According to PBE+D3(BJ), the neutral Li vacancy in hexagonal lithium iodate (30-atom supercell, referenced to the pure elements) (remark: doubtful: it includes the strain energy of another functional's geometry) has a defect formation enthalpy ΔHf of 5.04 eV.

According to DFT (PBEsol), cinnabar cadmium telluride has a calculated energy gap between occupied and unoccupied states of 0.097 eV and a calculated maximum gap around the Fermi energy of 0.240 eV. In the lab, CdTe (phase not stated) shows a band gap of 1.44 eV (298 K, one of two phases listed, phase not identified).

According to RPBE, a sheet of indium monosulfide has a CBM depth below vacuum of 4.06 eV.

At the DFT (PBE) level, an YTlBr4(010) slab in Cmmm, #65 (15.7-Å-thick slab) (remark: doubtful: it includes the strain energy of another functional's geometry) shows an E_surf of 0.03 J m-2.

According to DFT (LDA), a SnGeO4(100) slab in P-42_1m, #113 (4.6-Å-thick slab) (remark: doubtful: it includes the strain energy of another functional's geometry) has an E_surf of 1.35 J m-2.

According to PET-OMAD-S (machine-learned potential), a LuYPCl(11-20) slab in R3m, #160 (3.9-Å-thick slab) has an E_surf of 0.95 J m-2.

At the DFT (PBE) level, a PtPdGe2(100) slab in Pmn2_1, #31 (9.1-Å-thick slab) shows a near-Fermi-level density of states (DOS, window half-width ≈ 0.2 eV) of 0.517 states/eV per atom.

At the DFT (PBEsol) level, a wurtzite zinc selenide(10-10) slab (14.0-Å-thick slab) (remark: doubtful: it includes the strain energy of another functional's geometry) shows an E_surf of 0.43 J m-2. Measurements on ZnSe (F-43m) find a surface energy of 0.6 J/m² ((110) face, fracture energy, fracture experiments).

At the HSEsol level, a neutral Ge-on-Te antisite in α-GeTe in R3m (32-atom cell) shows a largest local spin magnetic moment μ_spin of 0.000 Bohr magnetons.

At the DFT (LDA) level, a neutral Te vacancy in Li3TlTe3 in Pm-3m (28-atom cell, from the pure elements) (remark: doubtful: it includes the strain energy of another functional's geometry) shows a defect formation enthalpy ΔHf of -0.16 eV.

According to PW91, 4H-carbon has a cell volume per atom of 5.7 Å³ per atom. When C (Fd-3m) is measured, the volume is 5.67 Å³/atom (diffraction).

According to DFT (PBEsol), SnPb3Se4 in Pm-3m has a lattice constant a of 6.069 Å.

At the PBE+D3 level, a neutral Cd-on-In antisite in CdInAlO4 in Imma (28-atom cell) shows a net spin magnetic moment per cell of 1 Bohr magnetons and a largest local spin magnetic moment μ_spin of 0.102 Bohr magnetons.

According to MACE-MPA-0 (machine-learned potential), a MgZnO2(11-20) slab in R3m, #160 (9.8-Å-thick slab) has an E_surf of 1.15 J m-2.

According to revTPSS, a sheet of 3R-MoSSe in R3m, #160 (layer count 4) (remark: doubtful) has a WF of 5.77 eV.

At the DFT (LDA) level, Ga5AlP5As in Pm, #6 shows a lattice constant a of 6.665 Å, a length of lattice vector b of 3.847 Å and a c-axis lattice parameter of 9.414 Å.

At the r2SCAN+D3(BJ)-ATM level, Ta incorporated on the Nb sublattice (site 4 of 4) in Nb2S3Se in P3m1, #156 (25% Ta doping) (remark: doubtful) shows a near-Fermi-level density of states (DOS, window half-width ≈ 0.4 eV) of 0.646 states/eV per atom.

At the PET-OMAD-S (machine-learned potential) level, lutetium monotelluride in P6_3/mmc, #194 shows a cell volume per atom of 26.5 Å³ per atom. Measurements on LuTe (Fm-3m) find a volume of 26.48 Å³/atom (diffraction).

At the PBE+D3(BJ) level, a H4NBr(110) slab in P-43m, #215 (8.4-Å-thick slab) (remark: doubtful: it includes the strain energy of another functional's geometry) shows an E_surf of 0.26 J m-2.

According to DFT (PBEsol), As incorporated on the C sublattice (site 2 of 6) in ZrSiC2 in P3m1, #156 (substitution level 1/24) has an energy of substitution of 0.37 eV.

According to DFT (PBE), a sheet of indium(I) bromide has a CBM depth below vacuum of 2.65 eV.

At the DFT (PBEsol) level, a PbSbAsO6(11-20) slab in P312, #149 (5.1-Å-thick slab) shows an E_surf of 0.71 J m-2.

At the DFT (PBEsol) level, a C49-titanium disilicide(001) slab (7.1-Å-thick slab) shows an E_surf of 1.88 J m-2.

At the DFT (PBEsol) level, a HfMoN2(11-20) slab in P-6m2, #187 (7.3-Å-thick slab) shows an avg. NN distance rNN of 2.098 Å, a vertical distance between the film's topmost and bottommost nuclei of 6.019 Å and a shortest interatomic distance of 1.995 Å.